First-principles data

Calculations on a (11-20) slab of Al1 As1 B2 P2 (#156) (6.7 Å thick) with PBEsol yield a mean distance to the nearest neighbour of 2.031 Å, a distance between the film's outermost nuclei of 6.464 Å and a shortest distance between two atoms of 1.894 Å.
Calculations on yttrium oxytelluride (#139) with PBEsol yield a calculated smallest direct gap of 2.246 eV.
Calculations on the neutral As vacancy (VAs) (site 1 of 2) in Al4 As2 P1 Sb1 (#160) (32-atom supercell, referenced to the pure elements) with MACE-MPA-0 (machine-learned potential) yield a formation energy of 3.26 eV.
With r²SCAN, we obtain for a (100) film of IrRh5 (about 13 Å thick ({111} on the underlying cubic axes), with Cu for the outermost Rh) (remark: doubtful) a density of states within about 0.2 eV of the Fermi level of 1.157 states/eV per atom.
Calculations on a (010) slab of Pb3 S1 Se2 (#71) (6.0 Å thick) with SevenNet-0 (machine-learned potential) yield a surface energy of 0.10 J/m².
With PBEsol, we obtain for Lu2MgS4 (Fd-3m) a density of 5.212 g/cm³, a mean distance to the nearest neighbour of 2.518 Å, a lattice constant a of 10.86 Å and a mean distance from Mg to its 4 nearest neighbours of 2.465 Å. Measurements on it find a = 10.949 Å (diffraction).
Calculations on MnRh2Ti (Fm-3m) with r²SCAN yield a density of states within about 0.4 eV of the Fermi level of 0.304 states/eV per atom, a spin polarisation near the Fermi level of 19.27 % and a largest spin moment on one atom of 3.942 μB.
Calculations on Al1 Ga2 P1 Sb2 (#156) with PBEsol yield a density of states within about 0.4 eV of the Fermi level of 0.061 states/eV per atom.
Calculations on diamond-cubic germanium (#227) with SevenNet-l3i5 (machine-learned potential) yield a highest zone-centre vibration of the computed cell of 224.5 cm⁻¹.
Calculations on the neutral Zn vacancy (VZn) (site 1 of 4) in Mg1 Te5 Zn4 (#8) (30-atom supercell, referenced to the pure elements) with r²SCAN+D3(BJ) (remark: doubtful) yield a formation energy of 2.69 eV.
With HSE06, we obtain for neutral antisite As on the P sublattice (AsP) in Al3 As2 P1 (#156) (24-atom supercell) a calculated widest gap near the Fermi level of 2.035 eV and a calculated gap between filled and empty levels of 2.035 eV.
Calculations on lithium metathiogermanate (#9) with PBE yield a formation energy of -0.91 eV per atom.